At the r2SCAN+rVV10 level, cubic Rb<sub>2</sub>GeF<sub>6</sub> shows a formation energy of -3.0 eV per atom.

At the r2SCAN level, O3 Sc1 Sm1 (Pnma) (remark: 4f levels left out) shows a computed band gap of 5.0 eV. Experimentally, O3 Sc1 Sm1 (Pnma) has a band gap of 5.55 eV (film, ellipsometry).

According to r2SCAN, Y2Ir (Pbcm) has a density of 7.95 g/cm³, an energy above competing phases of 44 meV/atom, a cohesive energy of 5.84 eV/atom and a states at Fermi level of 0.94 per eV per atom.

According to PBEsol, from the optical spectrum, Au5 Ge5 Li1 Mg4 (I-4) (wavelength: 633, thickness: 10) has a plasma energy of the free electrons of 5.91 eV.

At the r2SCAN level, Sr4Zr3(CN2)10 (Pc) shows a formation energy of -0.8 eV per atom.

According to HSE06, Ac2Te3Cl (P21/c) has a computed least direct gap of 1.28 eV.

According to r2SCAN, chalcopyrite BeGeN<sub>2</sub> has a volume of 9 Å³ per atom.

According to r2SCAN, LuSc(BO3)2 (P21/c) has a density-of-states mass of the electrons of 3.95 mₑ, an electron mass in the lightest direction of 2.01 mₑ, an electron mass in the heaviest direction of 5.34 mₑ, an electrons' distance to the next band at their edge of 0.00 eV, a density-of-states mass of the holes of 4.23 mₑ and a hole mass in the lightest direction of 1.47 mₑ.

At the PET-OMAD level, BaHf2O5 (Cmmm) (temperature: 300) shows a lattice thermal conductivity in its best direction at 300 K by the Boltzmann equation in a learned potential of 10.55 W/(m K), a lattice thermal conductivity in its worst direction at 300 K by the Boltzmann equation in a learned potential of 4.30 W/(m K), a ratio of the best direction's lattice thermal conductivity to the worst's at 300 K by the Boltzmann equation in a learned potential of 2.45, a mean lattice thermal conductivity with one isotope of each element at 300 K by the Boltzmann equation in a learned potential of 7.59 W/(m K), a mean width of the phonons, as a share of their frequency, at 300 K by the Boltzmann equation in a learned potential of 2.3 % and a free path beyond which half of the heat is carried at 300 K by the Boltzmann equation in a learned potential of 15.1 nm.

According to G₀W₀@r2SCAN (with r2SCAN's spin-orbit coupling added), Bi1 F6 Na1 Sr1 (P-3) has a computed least direct gap by G0W0 with spin-orbit coupling of 7.72 eV and a computed excess of the least direct gap over the band gap by G0W0 with spin-orbit coupling of 0.18 eV.

At the r2SCAN level, ferroelectric LiTaO<sub>3</sub> shows a formation energy of -2.9 eV per atom. When it is measured, the formation enthalpy is -2.9418 eV/atom (hexagonal, 298 K).

At the r2SCAN level, Rh2 Sb1 (Fm-3m) shows a phonon-limited resistivity at 300 K along the best direction in r2SCAN of 5.26 μΩ cm, a ratio of the highest to the lowest resistivity by direction in r2SCAN of 1, a phonon-limited resistivity at 77 K by Ziman's formula in r2SCAN of 0.93 μΩ cm, a rise of the phonon-limited resistivity with temperature at 300 K in r2SCAN of 0.35 % per K, a Drude lifetime of the electrons at 300 K of 27.5 fs and a plasma energy in r2SCAN of 5.82 eV.